Compound  Symmetry  System  measured  Functional  Remark  Result
delafossite YCuO2  R-3m  -  -  HSE06+BSE  -  median energy of optical transitions 6.431 eV
trigonal ZnAu2LaGe2  P-3m1  -  -  GGA-PBEsol  -  product of resistivity and electron mean free path along the c direction 12.26 10⁻¹⁶ Ω m²
Cu3O  P-31m  at 3 GPa  -  HSE06  without LO-TO splitting  highest optical phonon frequency at Γ 456 cm⁻¹
Sc2SbTe  P4/mmm  -  -  GGA-PBEsol  -  ΔH_f -1.11 eV atom⁻¹
orthorhombic AgNO3 (silver(I) nitrate)  P2_12_12  -  AgNO3 (Pbca): volume 12.97 Å³/atom (diffraction)  MACE-MPA-0 (machine-learned potential)  doubtful: it relaxed to a cell whose proportions differ from the given one's by over 8%  cell volume per atom 14.4 Å³ per atom
orthorhombic AgPtMg2  Cmmm  -  -  GGA-PBEsol  doubtful: it relaxed to a cell whose proportions differ from the given one's by over 8%  frequency of the lowest Γ-point optical mode (negative values denote imaginary frequencies) 11.08 cm⁻¹
SrHN  Cmcm  -  -  PET-MAD-S 1.6 (machine-learned potential)  without LO-TO splitting  highest optical phonon frequency at Γ 3222 cm⁻¹
monoclinic Zr2GeS5Te  Cm  -  -  rVV10  -  cell volume per atom 25.1 Å³ per atom
Pb4SSe2Te  Cmmm  -  -  GGA-PBEsol  -  ΔH_f -0.49 eV atom⁻¹
tetragonal Cd3MgSe4  P-42m  on the lattice of MnCd3Se4  -  r²SCAN  -  maximum zone-centre phonon frequency ω_max of the modelled cell 298.3 cm⁻¹
rhombohedral PtMg2Sr  R3m  -  -  r²SCAN  -  a-axis length 4.635 Å; c lattice constant 16.99 Å; D_calc 5.223 g/cm^3; average distance from each atom to its closest neighbor 2.836 Å
TiTaB2  Amm2  -  -  r²SCAN  -  ΔH_f -0.91 eV atom⁻¹
Sr3CaO4  Pm-3m  -  -  HSE06  -  calculated minimum direct energy gap 4.841 eV
Co3Pt6Cu2Ni  C2/m  -  -  HSE12  -  average DOS within approximately ±0.4 eV of the Fermi level 0.322 states/eV per atom; spin polarization around the Fermi energy -19.04 %; maximum local spin moment 2.432 μB
orthorhombic AgPdZr4  Cmmm  -  -  LDA  -  cell volume per atom 19.5 Å³ per atom
rhombohedral Ag3Na2KSbP  R3m  -  -  BEEF-vdW  -  reciprocal of the direction-averaged inverse hole effective mass 0.390 m₀
tetragonal LiNaTeO4  I-4  +0.8% uniaxial strain along [110]  -  r²SCAN  -  frequency of the lowest Γ-point optical mode (negative values denote imaginary frequencies) 143.0 cm⁻¹
tetragonal AgCu3Cl4  I-42m  -  -  HSEsol  -  calculated minimum direct energy gap 2.106 eV
ZrSe2Br2  C2/m  -  -  rVV10  -  cell volume per atom 27.9 Å³ per atom
trigonal BiSrAsO6  P312  -  -  GGA-PBEsol  -  calculated minimum direct energy gap 1.856 eV
hexagonal MgMo4GeC2  P-6m2  -  -  optPBE-vdW  -  cell volume per atom 14.1 Å³ per atom
rhombohedral Al7P3As2Sb2  R3m  on the lattice of Ga7P3As2Sb2  -  GW (G0W0 from r2SCAN)  -  calculated band-gap energy 0.99 eV
BaGeO3  R-3  +1% biaxial strain in the (11-20) plane, other dimensions held  -  rigid-ion Morse (force field)  -  ΔE vs. the undeformed cell 2.462 meV atom⁻¹; average of the two in-plane principal stresses (tension taken as positive) 2.770 GPa
tetragonal Pt5Rh  P4/mmm  -  -  r2SCAN+D3(BJ)-ATM+SOC  -  average DOS within approximately ±0.4 eV of the Fermi level 1.407 states/eV per atom